{"formula": "Cu3AsS4", "sg": "Pmn21, orthorhombic", "case": "under biaxial strain of -0.5% in the (001) plane", "xc": "PBE", "maximum distance from Cu to its first-shell neighbors [Å]": 2.323, "relative change in the (001) interplanar spacing [%]": 0.278}
{"formula": "Cu3In2AlO6", "sg": "C2/m", "case": "+1% uniaxial strain along [100]", "xc": "PBEsol", "maximum distance from O to its first-shell neighbors [Å]": 2.181, "mean strain normal to the load axis [%]": -0.388}
{"formula": "AuCuSn8 intermetallic", "sg": "C222, orthorhombic", "xc": "PBE+D3(BJ)", "density of states within about 0.2 eV of the Fermi energy [states/eV per atom]": 0.431}
{"formula": "niccolite (nickel arsenide)", "case": "pressure: 10 GPa", "xc": "PBE", "remark": "without LO-TO splitting", "maximum zone-center phonon frequency (no LO-TO splitting) [1/cm]": 314}
{"formula": "Co3NiSi8", "sg": "Pm-3m", "case": "+2.4% uniaxial strain along [001]", "xc": "PET-MAD-S 1.6 (machine-learned potential)", "energy relative to the unstrained structure [meV per atom]": 2.830, "uniaxial stress (+ tensile, − compressive) [GPa]": 3.089}
{"formula": "SnGeSi2O8", "sg": "P2/m, monoclinic", "case": "+3% [010] uniaxial strain", "xc": "PBE", "remark": "without LO-TO splitting", "maximum zone-center phonon frequency (no LO-TO splitting) [1/cm]": 864}
{"formula": "PtPdAu2 intermetallic", "sg": "P2/m, monoclinic", "case": "+1.5% [001] uniaxial strain, lateral dimensions fixed", "xc": "EAM (force field)", "energy relative to the unstrained structure [meV per atom]": 2.352, "uniaxial stress (+ tensile, − compressive) [GPa]": 3.075}
{"formula": "TiGeSiO6", "sg": "P2", "case": "-2% uniaxial strain along [010]", "xc": "r2SCAN", "energy relative to the unstrained structure [meV per atom]": 1.308, "uniaxial stress (+ tensile, − compressive) [GPa]": -1.234}
{"formula": "potassium palladium carbide K2PdC2", "sg": "P-3m1, trigonal", "case": "under biaxial strain of -1.5% in the (10-10) plane", "xc": "PBE", "energy relative to the unstrained structure [meV per atom]": 5.231, "⟨σ∥⟩ (tension positive) [GPa]": -2.237}
{"formula": "ScAlO3", "sg": "I4/mcm", "case": "at 12 GPa", "xc": "PBEsol", "V/N [Å³/atom]": 8.9, "experiment": "ScAlO3 (Pnma) at ambient pressure: volume = 9.30 Å³/atom (293 K, diffraction)"}
{"formula": "MgZn2SSe2", "sg": "P-3m1", "xc": "r2SCANh", "theoretical electronic band gap [eV]": 0.98}
{"formula": "YLuSi2O7", "sg": "C2, monoclinic", "case": "+1% [001] uniaxial strain", "xc": "PBE", "V/N [Å³/atom]": 13.1}
{"formula": "GaAlNP", "sg": "P3m1", "case": "-2% biaxial strain in the (0001) plane", "xc": "LDA", "lattice parameter along the a axis [Å]": 3.386, "c-axis lattice parameter [Å]": 11.49, "mass density [g/cm³]": 4.126, "mean nearest-neighbour distance [Å]": 2.039, "shortest bond length from Ga to its first coordination sphere [Å]": 1.958, "maximum distance from Ga to its first-shell neighbors [Å]": 2.301}
{"formula": "2H-copper gallium oxide", "case": "under biaxial strain of +1.6% in the (0001) plane", "xc": "MACE-MPA-0+D3(BJ) (machine-learned potential)", "energy relative to the unstrained structure [meV per atom]": 4.189, "⟨σ∥⟩ (tension positive) [GPa]": 3.621}
{"formula": "magnesium zinc telluride Mg3ZnTe4", "sg": "Pm-3m, cubic", "xc": "PBEsol", "remark": "doubtful", "density of states within about 0.2 eV of the Fermi energy [states/eV per atom]": 0.176}
{"formula": "GeSb2SeTe3", "case": "atomically thin sheet, +2% equibiaxial in-plane strain", "xc": "optB88-vdW", "theoretical smallest direct gap [eV]": 0.605}